xenotime HoPO₄
functional: vdW-DF3-opt2
volume per atom: 12 Å³ per atom
experiment: volume 11.86 Å³/atom (diffraction)

rhombohedral AlPrO₃
functional: MS2
volume per atom: 11 Å³ per atom
experiment: volume 10.78 Å³/atom (diffraction)

CrSi (P213)
functional: BEEF-vdW
volume per atom: 12 Å³ per atom
experiment: volume 12.33 Å³/atom (diffraction)

Bi₃CsSe₅ (Pnma)
functional: r²SCAN+D3
volume per atom: 32 Å³ per atom
experiment: volume 32.86 Å³/atom (293 K, diffraction)

scheelite-type NaIO₄
functional: r²SCAN+D4
volume per atom: 14 Å³ per atom
experiment: volume 14.18 Å³/atom (diffraction)

VPbO₃Cl (Pnma)
functional: vdW-DF2
volume per atom: 18 Å³ per atom

orthorhombic ZrCaO₃, on the r2SCAN structure
functional: AFQMC
remark: in a supercell of 20 atoms, carried to the infinite crystal by the RPA
volume per atom: 13 Å³ per atom
experiment: volume 12.87 Å³/atom (diffraction)

SnHf₂C MAX phase
functional: vdW-DF-cx
volume per atom: 17 Å³ per atom

alpha-CuN₃
functional: MS2
volume per atom: 13 Å³ per atom

GaCr₂C (P6₃/mmc)
functional: BLYP
volume per atom: 12 Å³ per atom

TaTl₃S₄ (I4̄3m)
functional: PBEsol
volume per atom: 27 Å³ per atom
experiment: volume 28.20 Å³/atom (diffraction)

Li₂O (Fm3̄m)
functional: LDA
volume per atom: 8 Å³ per atom
experiment: volume 8.22 Å³/atom (diffraction)

Hg₃Cs₂I₈ (Cm)
functional: B3LYP
remark: it relaxed far from the starting structure
volume per atom: 59 Å³ per atom
experiment: volume 45.23 Å³/atom (294 K, diffraction)

Rh₂Lu Laves phase
functional: PBE0
volume per atom: 17 Å³ per atom
experiment: volume 17.04 Å³/atom (diffraction)

half-Heusler SnNiHf (F4̄3m)
functional: r²SCAN+D4
volume per atom: 19 Å³ per atom
experiment: volume 18.77 Å³/atom (diffraction)

γ-Ge₃N₄
functional: PBE+D3
volume per atom: 10 Å³ per atom

BaLa2In2Se7 (Pbam)
functional: LAK
volume per atom: 30 Å³ per atom

Heusler InHfPd₂
functional: BLYP
volume per atom: 19 Å³ per atom

Ba3MgTa2O9 (P-3m1)
functional: optB86b-vdW
volume per atom: 14 Å³ per atom
experiment: volume 13.65 Å³/atom (diffraction)

CsCl-type PtSc
functional: BEEF-vdW
volume per atom: 18 Å³ per atom
experiment: volume 17.45 Å³/atom (diffraction)

AlCaSiN₃ (Cc)
functional: RPBE
volume per atom: 12 Å³ per atom

pyrite-type OsS₂
functional: OFR2
volume per atom: 15 Å³ per atom
experiment: volume 14.79 Å³/atom (diffraction)

alpha-FeP4 (P21/c)
functional: PBE+D3
volume per atom: 14 Å³ per atom
experiment: FeP4 (C2221): volume 14.13 Å³/atom (diffraction)

Nowotny–Juza ZnLiP
functional: PBE
volume per atom: 16 Å³ per atom
experiment: volume 16.08 Å³/atom (diffraction)